Computed values

DFT-HSE06 predicts that KBrCl2 (space group R-3m) (remark: without LO-TO splitting) has a highest zone-center phonon frequency of 283 cm⁻¹.
Stillinger-Weber (force field) gives rhombohedral ordered CdS0.2Te0.8 (space group R3m) (-0.8% uniaxial strain along [1-100]) (remark: without LO-TO splitting) a highest zone-center phonon frequency of 333 cm⁻¹.
DFT-HSE06 gives tetragonal CaMgZn2Al (space group I-4m2) (remark: without LO-TO splitting) a highest zone-center phonon frequency of 261 cm⁻¹.
DFT-HSE06 gives orthorhombic ordered Ti0.25Hf0.75B (space group Pmm2) (remark: without LO-TO splitting) a highest zone-center phonon frequency of 678 cm⁻¹.
PET-OMat-S (machine-learned potential) predicts that trigonal Sn6STe5 (space group P-3m1) (at 3 GPa) (remark: without LO-TO splitting) has a highest zone-center phonon frequency of 194 cm⁻¹.
As measured, unstrained SiS2 (bulk chain structure of edge-sharing tetrahedra, Ibam) has a highest zone-centre phonon of 630 cm⁻¹ (Raman). DFT-r2SCAN gives tetragonal SiS2 (space group I-42d) (-0.5% uniaxial strain along [100]) (remark: without LO-TO splitting) a highest zone-center phonon frequency of 547 cm⁻¹.
SG4 predicts that Mg5ZnTe6 (space group P-31m) (+1% uniaxial strain along [0001]) (remark: without LO-TO splitting) has a highest zone-center phonon frequency of 288 cm⁻¹.
DFT-PBEsol predicts that tetragonal Nb2FeNiSn2 (space group I-42d) (remark: without LO-TO splitting) has a highest zone-center phonon frequency of 290 cm⁻¹.
DFT-PBEsol predicts that tetragonal NaCa2AsO (space group P4/mmm) (remark: without LO-TO splitting) has a highest zone-center phonon frequency of 453 cm⁻¹.
DFT-r2SCAN predicts that tetragonal HfCo2Au (space group P4/mmm) (remark: without LO-TO splitting) has a highest zone-center phonon frequency of 250 cm⁻¹.
SevenNet-l3i5+D3(BJ) (machine-learned potential) gives monoclinic BaTiTa2O8 (space group C2/m) (remark: without LO-TO splitting) a highest zone-center phonon frequency of 901 cm⁻¹.
DFT-r2SCAN gives monoclinic ordered Y2P0.5As0.5Bi (space group P2/m) (remark: without LO-TO splitting) a highest zone-center phonon frequency of 245 cm⁻¹.
PET-OMAD-S (machine-learned potential) gives delta-Pd2Al3 (at 1.5 GPa) (remark: without LO-TO splitting) a highest zone-center phonon frequency of 344 cm⁻¹.
DFT-PBEsol predicts that TiFeCoGa (space group F-43m) (remark: without LO-TO splitting) has a highest zone-center phonon frequency of 278 cm⁻¹.
PET-OMat-S (machine-learned potential) predicts that L12 NbRh3 (-2% biaxial strain in the (111) plane) (remark: without LO-TO splitting) has a highest zone-center phonon frequency of 242 cm⁻¹.
PET-MAD-S 1.6 (machine-learned potential) gives orthorhombic Cd3SnS2Se2 (space group Cmmm) (remark: without LO-TO splitting) a highest zone-center phonon frequency of 216 cm⁻¹.